HSE03 run on AgFeO2 (space group Cmcm), +1% uniaxial strain along [100] finished: calculated band-gap energy = 2.14 eV [observed: unstrained AgFeO2 (3-layer polytype, R-3m): optical gap = 1.82 eV (powder, diffuse reflectance)]
LAK run on monoclinic Pt2SSe3 (space group Pm), Pm order with 33% unlike pairs finished: calculated band-gap energy = 0.24 eV
DFT (PBEsol) run on ScTaIn2As2 (space group F222), +2.25% biaxial strain in the (001) plane finished: calculated band-gap energy = 0.00 eV
HSE06@PBE run on rhombohedral Al2YLaO6 (space group R32) finished: calculated band-gap energy = 6.70 eV
hybrid DFT (HSE06) run on orthorhombic AlInPSb (space group Pmm2), +1.5% shear strain between [010] and [100] finished: calculated band-gap energy = 0.74 eV
DFT (PBE) run on tetragonal TiZrPb2O6 (space group P4mm) finished: calculated band-gap energy = 2.43 eV
HSE06@PBE run on rhombohedral NbTaAg2O6 (space group R-3) finished: calculated band-gap energy = 3.42 eV
mBJ run on SiSe2 (space group I-42d), on the lattice of SiS2 finished: calculated band-gap energy = 2.56 eV [observed: unstrained SiSe2 (phase not stated): band gap = 2.4 eV]
DFT (PBEsol) run on rhombohedral Au2N3I (space group R-3m) finished: calculated band-gap energy = 0.00 eV
hybrid DFT (HSE06) run on orthorhombic Al3PAsSb (space group Imm2), on the lattice of Ga3PAsSb finished: calculated band-gap energy = 1.68 eV
HSE06@PBE run on orthorhombic PbRb2O3 (space group Cmc2_1), on the lattice of Cs2PbO3 finished: calculated band-gap energy = 2.39 eV
PBE+D3(BJ) run on Sc2ZnS4, atomically thin sheet, on the lattice of ZnIn2S4 finished: calculated band-gap energy = 0.00 eV
DFT (PBEsol) run on monoclinic Sb4O4SeTe (space group C2/m) finished: calculated band-gap energy = 0.00 eV
PBE+D3(BJ) run on rhombohedral Mo2PSe2 (space group R-3m) finished: calculated band-gap energy = 0.00 eV
WC run on NbSe2, sheet, +3% uniaxial strain along a shortest lattice vector finished: calculated band-gap energy = 0.00 eV
HSE06@PBE run on monoclinic GeSi3O8 (space group C2), -1.6% biaxial strain in the (100) plane finished: calculated band-gap energy = 6.75 eV
DFT (PBEsol) run on monoclinic Al2Ga2ScN5 (space group C2/m) finished: calculated band-gap energy = 2.06 eV
WC run on tetragonal NbLi2Se2 (space group P-4m2) finished: calculated band-gap energy = 0.00 eV
DFT (PBE) run on tetragonal SnHfTe4 (space group I-4), -1.2% biaxial strain in the (001) plane finished: calculated band-gap energy = 0.28 eV
HSE06@PBE run on AlBNP (space group P3m1), at 5 GPa finished: calculated band-gap energy = 2.03 eV
HSE06@PBE run on monoclinic SnSi5C6 (space group Cm), +1.5% uniaxial strain along [001], other dimensions held finished: calculated band-gap energy = 2.77 eV
r2SCAN0 run on tetragonal SnHfO4 (space group P-4m2) finished: calculated band-gap energy = 4.29 eV
GFN1-xTB (tight binding) run on trigonal MoNbS3Se (space group P3m1), -1.2% biaxial strain in the (10-10) plane finished: calculated band-gap energy = 0.00 eV
hybrid DFT (HSE06) run on CdMnS2 (space group Cm), -2.4% uniaxial strain along [010] finished: calculated band-gap energy = 2.83 eV [observed: unstrained Mn0.5Cd0.5S (alloy): optical gap = 2.24 eV (powder, direct-gap plot, (αhν)^2, diffuse reflectance Tauc plot)]
PBE0 run on cubic NbKO3 finished: calculated band-gap energy = 3.48 eV
PBE0@PBE run on wurtzite SiC finished: calculated band-gap energy = 3.82 eV [observed: band gap = 3.3 eV (2H, indirect)]
DFT-LDA run on trigonal Cd6S5Se (space group P3m1) finished: calculated band-gap energy = 0.57 eV
DFT (PBE) run on Ca4ZnO5 (space group I4/mmm), -3% uniaxial strain along [001] finished: calculated band-gap energy = 2.62 eV
PBE+D2 run on tetragonal V2CN (space group P4/mmm) finished: calculated band-gap energy = 0.00 eV
PBE0@PBE run on zinc blende BeO, +1.6% biaxial strain in the (111) plane, other dimensions held finished: calculated band-gap energy = 9.24 eV [observed: unstrained BeO (P63mc): band gap = 10.6 eV]
HSE06@PBE run on Cd2SnZnO4 (space group Pmm2) finished: calculated band-gap energy = 1.40 eV
r2SCAN+rVV10 run on Lu2O3 (space group P-3m1) finished: calculated band-gap energy = 5.00 eV [observed: Lu2O3 (Ia-3): band gap = 5.5 eV]